Simulation summary

A15 trivanadium silicide (#223); r2SCAN+D4; bulk modulus 210 GPa [measured: bulk modulus 171 GPa (300 K)]
D022 tantalum trialuminide; PBE0; formation energy -0.4 eV per atom [measured: formation enthalpy -26.1 kcal/mol (298 K)]
Heusler Ru2MnSi (Fm-3m); DFT (PBEsol) (remark: in its own antiferromagnetic order); net magnetic moment 0.0 μB per atom
rock-salt LiBr (Fm-3m); r2SCAN+D3; static dielectric constant 12 [measured: static permittivity 13.23 (293 K)]
tetragonal CeC2 (I4/mmm); DFT (PBEsol); formation energy -0.1 eV per atom [measured: formation enthalpy -76.21 kJ/mol, or -0.2633 eV/atom (298 K, direct synthesis calorimetry)]
Li3NiCoMnO6 (#5); r2SCAN0; spin moment of Ni 1.72 μB; spin moment of Mn 2.67 μB
Sr2Bi2O5 (#62); optB88-vdW; calculated band gap 2.3 eV
vacancy-ordered double perovskite Cs2SnBr6 (Fm-3m); B3LYP; formation energy -1.4 eV per atom
C15 HfCo2 (Fd-3m); r2SCAN+rVV10, corrected for spin-orbit coupling; formation energy -0.3 eV per atom [measured: formation enthalpy -118 kJ/mol (by direct synthesis calorimetry)]
diaoyudaoite (sodium β-alumina); r2SCAN0; calculated least direct gap 7.78 eV [measured: band gap 6.0 eV (β-alumina)]
sphalerite-type cadmium(II) telluride; B3LYP (remark: without LO-TO splitting); highest zone-center phonon frequency 126 cm⁻¹ [measured: highest zone-centre phonon 141 cm⁻¹ (Raman scattering)]
NdGaO3 (Pnma); SCAN (remark: 4f levels left out); calculated least direct gap 4.54 eV [measured: smallest direct gap 6.29 eV (generalized ellipsometry)]